Li2PbSnCl6 in R3
functional: DFT (PBEsol)
remark: without LO-TO splitting
highest optical phonon frequency at Γ: 278 cm-1

Fr$_{2}$CsK$_{3}$Cl$_{6}$ in C2/m, using the Fr$_{2}$CsK$_{3}$Br$_{6}$ cell parameters
functional: r2SCAN meta-GGA
remark: without LO-TO splitting
highest optical phonon frequency at Γ: 121 cm-1

Ti$_{3}$NiN in Cmcm, using the Zr$_{3}$NiN cell parameters
functional: HSE06 hybrid DFT
remark: without LO-TO splitting
highest optical phonon frequency at Γ: 401 cm-1

Ba$_{2}$TiGeO$_{6}$ in Fm$\bar{3}$m
functional: r2SCAN meta-GGA
remark: without LO-TO splitting
highest optical phonon frequency at Γ: 718 cm-1

In$_{2}$MnZnF$_{6}$ in Fm$\bar{3}$m, biaxial ε$_{∥}$ = -2%, (110) plane
functional: MACE-MPA-0 (machine-learned potential)
remark: without LO-TO splitting
highest optical phonon frequency at Γ: 439 cm-1

ilmenite-type sodium manganese trichloride, biaxial ε$_{∥}$ = -1.5%, (11$\bar{2}$0) plane
functional: HSE06 hybrid DFT
remark: without LO-TO splitting
highest optical phonon frequency at Γ: 242 cm-1

Sn$_{2}$TiS$_{2}$Se$_{4}$ in P$\bar{3}$m1, biaxial ε$_{∥}$ = +1.5%, (0001) plane
functional: rVV10
remark: without LO-TO splitting
highest optical phonon frequency at Γ: 257 cm-1

Si (silicon) in Ia$\bar{3}$, [001] axis strained uniaxially by +3%
functional: r2SCAN meta-GGA
remark: without LO-TO splitting
highest optical phonon frequency at Γ: 453 cm-1
experiment: unstrained Si (diamond cubic, Fd-3m): highest zone-centre phonon = 520.4 cm⁻¹ (Raman spectroscopy)

Ba$_{3}$SiO in Imma
functional: r2SCAN meta-GGA
remark: without LO-TO splitting
highest optical phonon frequency at Γ: 310 cm-1

AlB2-type ZrB2 in P6/mmm, -1.6% uniaxial strain along [1-100]
functional: r2SCAN meta-GGA
remark: without LO-TO splitting
highest optical phonon frequency at Γ: 821 cm-1

Y$_{2}$Ru$_{2}$Zn in Immm
functional: PET-MAD-S 1.6 (machine-learned potential)
remark: without LO-TO splitting
highest optical phonon frequency at Γ: 209 cm-1

chalcopyrite zinc silicon nitride
functional: PBEsol+U
remark: without LO-TO splitting
highest optical phonon frequency at Γ: 879 cm-1

B19 VPt, [010] axis strained uniaxially by -1.6%
functional: MEAM (force field)
remark: without LO-TO splitting
highest optical phonon frequency at Γ: 292 cm-1

AlAsSiS in P3m1
functional: PET-MAD-S 1.6+D3(BJ) (machine-learned potential)
remark: without LO-TO splitting
highest optical phonon frequency at Γ: 495 cm-1

CaMgSi (calcium magnesium silicide) in P4/nmm
functional: DFT (PBEsol)
remark: without LO-TO splitting
highest optical phonon frequency at Γ: 314 cm-1

ZrTa$_{2}$C in Cmmm, biaxial ε$_{∥}$ = -1%, (001) plane
functional: optPBE-vdW
remark: without LO-TO splitting
highest optical phonon frequency at Γ: 718 cm-1

A15 Mo$_{3}$Sn in Pm$\bar{3}$n, biaxial ε$_{∥}$ = +1.6%, (110) plane
functional: HSE06 hybrid DFT
remark: without LO-TO splitting
highest optical phonon frequency at Γ: 245 cm-1

In$_{3}$AuBi$_{4}$ in I$\bar{4}$2m
functional: HSE06 hybrid DFT
remark: without LO-TO splitting
highest optical phonon frequency at Γ: 144 cm-1

Cd$_{2}$HgZnS$_{4}$ in Cm
functional: DFT (PBEsol)
remark: without LO-TO splitting
highest optical phonon frequency at Γ: 312 cm-1

Fe$_{3}$Co$_{4}$Ge in P4/mmm
functional: PET-OMat-S (machine-learned potential)
remark: without LO-TO splitting
highest optical phonon frequency at Γ: 284 cm-1

Al4CO4 in Cmc21, -2% uniaxial strain along [010]
functional: r2SCAN meta-GGA
remark: without LO-TO splitting
highest optical phonon frequency at Γ: 927 cm-1

CdSbP in C2
functional: B3LYP
remark: without LO-TO splitting
highest optical phonon frequency at Γ: 408 cm-1

TiZrZn$_{2}$ in Fm$\bar{3}$m
functional: DFT (PBEsol)
remark: without LO-TO splitting
highest optical phonon frequency at Γ: 229 cm-1

BaGe$_{2}$Te$_{3}$ in P$\bar{3}$m1
functional: PET-OMAD-S (machine-learned potential)
remark: without LO-TO splitting
highest optical phonon frequency at Γ: 150 cm-1

HgAlSeI in P3m1
functional: DFT (PBEsol)
remark: doubtful: it relaxed to a cell whose proportions differ from the given one's by over 8%; without LO-TO splitting
highest optical phonon frequency at Γ: 430 cm-1

Mg$_{2}$ZrIn in P4/mmm
functional: SOGGA11
remark: without LO-TO splitting
highest optical phonon frequency at Γ: 247 cm-1

MgO$_{2}$ (magnesium peroxide) in Pa$\bar{3}$, [001] axis strained uniaxially by -3%
functional: r2SCAN meta-GGA
remark: without LO-TO splitting
highest optical phonon frequency at Γ: 917 cm-1

LiNbCu4 in F-43m
functional: r2SCAN meta-GGA
remark: without LO-TO splitting
highest optical phonon frequency at Γ: 366 cm-1

Sc9Hf2Zr in Immm, -2.25% uniaxial strain along [010]
functional: DFT (PBEsol)
remark: without LO-TO splitting
highest optical phonon frequency at Γ: 211 cm-1

Co$_{4}$Ni in Immm, (100)-plane biaxial strain: +2.4%, cell clamped out of plane
functional: PET-OMat-S (machine-learned potential)
remark: without LO-TO splitting
highest optical phonon frequency at Γ: 213 cm-1

tetragonal InGaAl₂N₄ in I4̄, -1.5% biaxial strain parallel to (001)
functional: r2SCAN meta-GGA
remark: without LO-TO splitting
highest optical phonon frequency at Γ: 735 cm-1

cubic Fr₂AgGaF₆ in Fm3̄m, -0.75% biaxial strain parallel to (111)
functional: r2SCAN meta-GGA
remark: without LO-TO splitting
highest optical phonon frequency at Γ: 503 cm-1